Task: estimate the r²SCAN+rVV10 result for Ag₂SiS₃ (space group P2₁/c).
Answer: formation energy -0.5 eV per atom

Task: estimate the r²SCAN+rVV10 result for AgMgGaSe₃ (space group C222₁).
Answer: volume 25 Å³ per atom

Task: estimate the PBEsol result for Ag₁₆Ga₈Al₇SbTe₃₂ (space group I4̄).
Answer: volume 30 Å³ per atom

Task: estimate the G0W0@r²SCAN result for CdSb-type ZnAs.
Answer: calculated band gap by G0W0 0.88 eV
As measured, it has a band gap of 0.9 eV (diffuse reflectance).

Q: What does r2SCAN give for Hf₂TiN₃ (space group P3̄m1)?
A: The density is 11.30 g/cm³, the cohesive energy is 7.18 eV/atom and the states at Fermi level is 0.338 per eV per atom.

Q: What does HSE06 give for MoSeS (space group P3̄m1)?
A: The calculated band gap is 1.3 eV.
Experimentally, MoSeS (P3m1) has a band gap of 1.96 eV (film, 1 layer, 13 K, scanning tunnelling spectroscopy).

Task: estimate the the study of doping limits (r²SCAN+rVV10, against HSE06's band edges) result for Cu₂BeGeTe₄ (space group I4̄).
Answer: n-type doping limit below the conduction-band bottom 0.20 eV, p-type doping limit above the valence-band top -0.19 eV and lower doping limit -0.19 eV

Q: What does r2SCAN give for NaLiAg₂Ge₂ (space group Imm2)?
A: The density is 5.61 g/cm³, the energy above competing phases is 50 meV/atom, the cohesive energy is 2.82 eV/atom and the states at Fermi level is 0.25 per eV per atom.

Task: estimate the r²SCAN+rVV10 result for RhPdB (space group P2₁/m).
Answer: shear modulus 61 GPa and Young's modulus 167 GPa

Task: estimate the r2SCAN result for the (010) surface of RbNaTe5 (space group Cm).
Answer: surface energy 0.2 J/m²

Task: estimate the r2SCAN result for MgPtBe₄ (space group F4̄3m).
Answer: magnetic moment 0.0 μB per atom

Task: estimate the r2SCAN result for Ag₃Cd (space group I4/mmm).
Answer: volume 18 Å³ per atom